Calculated properties

compound	space group	theory	volume [Å³ per atom]	observed
Nb2Co2GaSb	I-42d	MACE-MPA-0 (machine-learned potential)	17	-
PdSn2	Fm-3m	r2SCAN	23	PdSn2 (I41/acd): volume = 21.37 Å³/atom (diffraction)
MgCdS2	P-4m2	PBEsol0	23	-
CsRbSc2S4	Pm	r2SCAN+rVV10	25	-